Calculated properties

DFT (r2SCAN) predicts that Sr2OTe (P4/nmm) (8 GPa) has a hole mass (harmonic mean over directions) of 0.639 m_e and a median energy of the optical transitions of 6.362 eV. AM05 predicts that Ti3Sn (Cmcm) has a volume of 17.3 Å³ per atom. DFT-PBEsol predicts that LiNaBi2S4 (P2/m) has a mean electron effective mass of 0.25 electron masses. SevenNet-0 (machine-learned potential) gives AlSe2 (P-3m1) (remark: doubtful: it includes the strain energy of another functional's geometry) an energy relative to the P1 structure of 107.3 meV/atom. PET-MAD-S 1.6 (machine-learned potential) gives Ir21B6Sn2 (Fm-3m) a volume of 13.1 Å³ per atom. DFT (r2SCAN) gives Ti2AuNiCu2In2 (P-4m2) a bulk modulus of 143 GPa. DFT-PBEsol gives CrAg3Te4 (P-42m) a volume of 26.2 Å³ per atom. hybrid DFT (HSE06) predicts that CuNb2O6 (P42/mnm) has a largest spin moment on one atom of 0.789 μB. DFT-PBEsol gives HfCrPt6 (P4/mmm) a volume of 15.1 Å³ per atom. PET-OMat-S (machine-learned potential) predicts that Ti2VCN2 (I4mm) (8 GPa) has a volume of 9.3 Å³ per atom. hybrid DFT (HSE06) gives SrGaTaO5 (C2/c) (-0.75% uniaxial strain along [010]) a longest distance from Ga to its first shell of neighbours of 1.843 Å and a mean transverse strain of 0.230 %. MS-B86bl predicts that Ca3SiO (Imma) (+2% uniaxial strain along [100]) has an energy relative to the unstrained cell of 3.076 meV/atom and a uniaxial stress, positive in tension of 2.288 GPa. PET-OMat-S (machine-learned potential) predicts that Al3As2Sb (P-3m1) has a formation energy of -0.12 eV per atom. MACE-MPA-0 (machine-learned potential) predicts that Nb2CoCu (I4/mmm) (+3% [110] uniaxial strain) has an energy relative to the unstrained cell of 4.308 meV/atom and a uniaxial stress, positive in tension of 2.835 GPa. evGW0@r2SCAN predicts that rhombohedral antimony tritelluride has a calculated smallest direct gap of 0.357 eV. DFT-PBEsol gives BaAg4Sn (F-43m) (remark: without LO-TO splitting) a highest zone-center phonon frequency of 190 cm⁻¹. r2SCAN+D3(BJ) gives Se2F (C2/m) a formation energy of -0.57 eV per atom. hybrid DFT (HSE06) predicts that Mg5Sc3 (I4/mmm) has a formation energy of -0.03 eV per atom. PET-MAD-S 1.6+D3(BJ) (machine-learned potential) predicts that KBaTeF (P4/nmm) has a formation energy of -2.53 eV per atom. RPA@r2SCAN predicts that Zr2TiWN4 (C2/m) has a formation energy of -1.35 eV per atom. r2SCAN+rVV10 gives ReSTe (Cm) a density of states within about 0.4 eV of the Fermi level of 0.287 states/eV per atom. HISS gives C10H8FNO2S (P-1) a calculated band gap of 5.52 eV. DFT (r2SCAN) gives LiFeHfZrO6 (R3) a formation energy of -2.90 eV per atom. mTASK gives 3R-copper(I) aluminate (+1% [0001] uniaxial strain) (remark: doubtful) a hole mass (harmonic mean over directions) of 1.921 m_e. As measured, unstrained CuAlO2 (delafossite 3R, R-3m) has a hole mass of 0.9 m_e (single crystal, in the basal plane, 300 K, ARPES).